Computed values

derived from r2SCAN and from the RPA on formation and cohesion (on r2SCAN's orbitals) predicts that orthorhombic TiPdGe (Pnma) has a ΔE_f(RPA) − ΔE_f(DFT) of -0.005 eV/atom.
r²SCAN predicts that Y3PbC (Pm-3m) has a shear modulus μ of 64 GPa and a Young's modulus of 153 GPa.
derived from a Pourbaix diagram (r2SCAN, with tabulated energies of ions and oxides) gives cubic Ti8CN7 (Fm-3m) a max. ΔG_pbx per N atom (pH 1, −0.5 to 0 V) of 2.771 eV.
r²SCAN gives triclinic Cs3SbH2 (P-1) a shear modulus μ of 4 GPa and a Young's modulus of 12 GPa.
r²SCAN gives trigonal Ba4Ir2O9 (P-3m1) a density of 7.50 g cm⁻³, a decomposition energy (negative if stable) of 25 meV per atom, a crystal binding energy relative to isolated atoms of 5.27 eV/atom and a DOS at E_F of 0.17 per eV per atom.
r²SCAN gives the (0001) surface of Fe2Co3Al (P-3m1) a surface energy γ of 2.85 J m⁻².
r²SCAN gives orthorhombic ZnAl2GeN4 (Pmn21) a net magnetic moment μ of 0.00 μB/atom.
the RPA on the bulk modulus (on r2SCAN's orbitals) gives orthorhombic SrLa3MgAlO8 (Amm2) a B_0 (RPA) of 156.1 GPa.
r2SCAN0 gives anti-Ruddlesden-Popper Sr4Sb2O (I4/mmm) a volume of 30.4 Å³ per atom.
r²SCAN predicts that tetragonal SrIr4B4 (P42/n) has a B-p PDOS at E_F of 0.0877 per eV per atom of any kind.
r2SCAN+rVV10 predicts that the (3 1 -1) face of monoclinic ZnSnSbP (Cc) has a surface energy γ of 0.75 J m⁻².
AFQMC on cohesion (with the RPA's size correction) predicts that tetragonal Ag2BeSiSe4 (I-4) has an atomisation energy per atom calculated with AFQMC of 3.574 eV/atom and a relative correlation contribution to the cohesive energy of 42 %.
r²SCAN gives C1b MnNiSb a shear modulus μ of 57 GPa and a Young's modulus of 145 GPa.
r²SCAN gives Ni4As3SeS4 (R3) a formation enthalpy of -0.35 eV/atom.
r²SCAN gives chalcopyrite LiInSe2 (I-42d) a formation enthalpy of -1.05 eV/atom.
r²SCAN gives monoclinic YS2 (P21/c) a bulk modulus B_0 of 85 GPa.